Computed values

Compound, Symmetry, Case, Method, Atomic volume [Å^3/atom], expt.
Mo1 Se4 W1, Pm, -, optB88-vdW, 21.6, -
As2 Mg3 O2 Sn2, I4/mmm, -, MACE-MPA-0 (machine-learned potential), 18.2, -
pyrite-type PdSe₂, -, -, DFT (LDA), 18.9, PdSe2 (Pbca): volume 21.20 Å³/atom (diffraction)
Ge2 Mg1 O5 W1, P3m1, at 0.5 GPa, rVV10, 14.3, -
w-BN, P63mc, -1.6% biaxial strain in the (11-20) plane, PET-OMAD-S (machine-learned potential), 5.7, unstrained BN (F-43m): volume 5.91 Å³/atom (diffraction)
Al2 N4 Sc1 Y1, P2/m, -1% biaxial strain parallel to (001), DFT (LDA), 10.2, -
B2 CoFe, -, at 1.5 GPa, SevenNet-0 (machine-learned potential), 10.3, CoFe (Pm-3m) at ambient pressure: volume 11.66 Å³/atom (diffraction)
Lu4 O12 Ti3, R3̄, -1% biaxial strain parallel to (0001), SevenNet-0+D3(BJ) (machine-learned potential), 10.9, -
Ga1 Pt2 Sb1, Pmn2₁, -, PET-OMAD-S (machine-learned potential), 17.7, -
Ga1 O3 Sc1, R3c, -, DFT-PBE, 10.9, -
h-ScN, P63/mmc, -, DFT-PBEsol, 13.1, ScN (Fm-3m): volume 10.94 Å³/atom (diffraction)
3C-GeC, -, -, DFT (LDA), 11.4, -
Al8 Mo1 Ti3, Amm2, +1.5% strain applied along the [100] axis, MACE-MPA-0 (machine-learned potential), 15.6, -
Fe5 Mn1 Ni6, P4/mmm, -3% biaxial strain parallel to (001), MACE-MPA-0 (machine-learned potential), 11.0, -
Cd2 S5 Zn3, R3m, -, DFT-PBEsol, 21.4, -
Co8 Nb2 Ta1 Ti1, R3m, +1.5% biaxial strain parallel to (0001), MACE-MPA-0 (machine-learned potential), 12.9, -
VNbSe4, Cmmm, -1% biaxial strain in the (001) plane, DFT-PBEsol, 20.9, -
F1 H3 Na4, Pm3̄m, +1% strain applied along the [110] axis, PET-OMat-S (machine-learned potential), 13.8, -
Li2 Nb1 O6 Ta1, R3̄, -2% biaxial strain parallel to (101̄0), MACE-MPA-0 (machine-learned potential), 10.7, -
Ag3 Li1, P6₃/mmc, +3% biaxial strain parallel to (0001), DFT-PBEsol, 16.6, -
Pt1 S4 Ti1, P3m1, -, PBE+D3(BJ), 18.8, -
NaBiSn2O6, C2/m, -, MACE-MPA-0 (machine-learned potential), 16.9, -
Ag3AuCu2Sn2, Amm2, -0.75% biaxial strain in the (001) plane, DFT-PBE, 18.1, -
Ge1 Pd3 Pt3 Si2, P6̄2m, +3.6% biaxial strain parallel to (0001), PET-OMat-S (machine-learned potential), 15.3, -